Calculated properties

GeHf2O6 (C222) by MACE-MPA-0 (machine-learned potential) → atomic volume 22.2 Å³ per atom
ordered Hf0.5Ti0.5S2 (P-3m1), +2% biaxial strain in the (0001) plane by GW (G₀W₀@PBE) → calculated VBM–CBM gap 1.30 eV
Sc3FeSi2 (Pnma) by PBE → atomic volume 17.6 Å³ per atom
WHfO4 (P2/c) by PBE → formation energy -2.56 eV per atom
magnesium iodide, 2D form, +0.8% uniaxial strain in its plane, at right angles to a shortest lattice vector by MACE-MPA-0 (machine-learned potential) → ΔE vs. the undeformed cell 0.279 meV atom⁻¹, σ2D (uniaxial, tensile positive) 0.216 N/m
Cr2Tl (I4/mmm), +0.5% uniaxial strain along [001] by PBEsol → ⟨ε⊥⟩ -0.182 %
ZrPCl (P3m1) by PBE+D3(BJ) → elastic stiffness coefficient c33 39.06 GPa, elastic stiffness coefficient c44 9.87 GPa, polycrystalline Poisson's ratio ν (Hill average) 0.228
MgMnSSe (R3m) by PBE (remark: not the ground state) → magnetic moment per atom 1.25 μ_B/atom
Cs4HFBr2 (Cmmm) by PBE (remark: doubtful) → reciprocal of the direction-averaged inverse hole effective mass 6.511 m0
ordered GaP0.5Sb0.5 (P-4m2), +1.2% biaxial strain in the (001) plane by CHGNet 0.3.0+D3(BJ) (machine-learned potential) → atomic volume 23.8 Å³ per atom
ordered W0.5Mo0.5S2 (P-6m2), -1% uniaxial strain along [11-20] by PBE+D3(BJ) → lowest optical phonon frequency at Γ (imaginary shown as negative) 33.84 1/cm
Co3NiSi8 (Cmmm), at 15 GPa by LDA (VWN) → calculated VBM–CBM gap 0.00 eV
Bi3V3N8 (Pm), -2.4% uniaxial strain along [100], other dimensions held by PBE → average nearest-neighbour interatomic distance 1.938 angstrom, shortest center-to-vertex distance in the Bi coordination polyhedron 2.209 angstrom, longest Bi bond length in the first coordination shell 2.322 angstrom
VSSe, 2D form, +1% biaxial strain in its plane by HSE06 → largest on-site spin moment 1.249 μ_B
Hg2ZnTe3 (Imm2), +0.75% biaxial strain in the (010) plane by LDA → longest Zn bond length in the first coordination shell 2.639 angstrom, εzz (z normal to the (010) plane) -0.693 %
CeAlGe (I41md), +3% uniaxial strain along [100], other dimensions held by PBEsol → magnetic moment per atom 0.31 μ_B/atom; vs experiment: unstrained CeAlGe (I41md): saturation moment per atom 0.2667 μB (in a saturating field, along a, 1.8 K, vibrating-sample magnetometry at 140 kOe)
Ba2YNbO6 (Fm-3m), -4.5% uniaxial strain along [111], other dimensions held by MACE-MPA-0 (machine-learned potential) → lowest optical phonon frequency at Γ (imaginary shown as negative) -116.0 1/cm
Pb3GeSSe2Te, 2D form, +1.5% uniaxial strain along a shortest lattice vector by HSEsol → calculated VBM–CBM gap 1.37 eV
ordered In0.375Al0.625N (P3m1) by PBEsol → average electron effective mass 0.19 m0
ordered Hf0.5Ti0.5Ge (Amm2), +1% biaxial strain in the (001) plane by PBEsol → cell parameter a 7.535 angstrom, b lattice parameter 3.837 angstrom, unit cell dimension c 4.716 angstrom, volumetric mass density 9.052 g/cm³, average nearest-neighbour interatomic distance 2.659 angstrom, shortest center-to-vertex distance in the Ti coordination polyhedron 2.627 angstrom
Ge4S2SeTe (Pm), -1% biaxial strain in the (001) plane by GW (G₀W₀@PBE) → calculated smallest direct gap 1.006 eV
GaAlNSb (Pm) by PBE → mean density of states in a window of roughly ±0.2 eV centred on EF 0.230 states/eV per atom
ordered WS0.5Se1.5, 2D form, -0.8% uniaxial strain in its plane, at right angles to a shortest lattice vector by GFN1-xTB (tight binding) → calculated VBM–CBM gap 2.13 eV
WSeTe, 2D form, on the lattice of ZrSeTe by r²SCAN → average nearest-neighbour interatomic distance 2.711 angstrom, thickness excluding van der Waals radii 3.212 angstrom, mean distance d_avg of the 6 nearest atoms from the W site 2.734 angstrom